DFT results

We ran r2SCAN on Ca$_{3}$BN$_{3}$ [Cmcm] and found that its energy of formation is -1.09 eV per atom.

When CuBr [P42/mnm] (no spin) is calculated with r2SCAN, the computed least direct gap is 1.06 eV. When CuBr (F-43m) is measured, the band gap is 3.08 eV.

We ran PBE on KAuTe [P$\bar{6}$m2] and found that its net moment is 0.00 μB per atom.

When Li$_{5}$La$_{6}$O$_{6}$I$_{13}$ [Cm] is calculated with r2SCAN, the volume is 30.9 Å³ per atom.

We ran r2SCAN+rVV10 on BaCa$_{2}$Sb$_{2}$ [P$\bar{3}$m1] and found that its net moment is 0.00 μB per atom.

We ran r2SCAN+rVV10 on Cs$_{4}$RbBr$_{5}$ [R$\bar{3}$m] and found that its net moment is 0.00 μB per atom.

When Rb$_{2}$BaCrSe$_{4}$ [Fmm2] is calculated with r2SCAN, the largest atomic moment is 2.05 μB, the magnetisation is 0.00 T and the lead of parallel spins over the best other order is -3 meV per magnetic atom.

We ran r2SCAN on LaRu$_{2}$Ge$_{2}$ [I4/mmm] and found that its net moment is 0.00 μB per atom.

We ran r2SCAN on Sr$_{2}$BiO$_{2}$(AsO$_{4}$) [Cmc2$_{1}$] and found that its density is 5.57 g/cm³, its energy above competing phases is 4 meV/atom and its cohesive energy is 4.86 eV/atom.

When Th2Bi [P4/nmm] is calculated with r2SCAN, the density is 11.48 g/cm³, the cohesive energy is 5.14 eV/atom and the states at Fermi level is 1.02 per eV per atom.

We ran HSE06 on NbTeIBr$_{2}$ [P2/c] and found that its computed band gap is 1.34 eV.

We ran rev-vdW-DF2 on mercury oxide [P4$_{2}$/ncm] and found that its volume is 18.6 Å³ per atom. Experimentally, HgO (Imm2) has a volume of 16.13 Å³/atom (diffraction).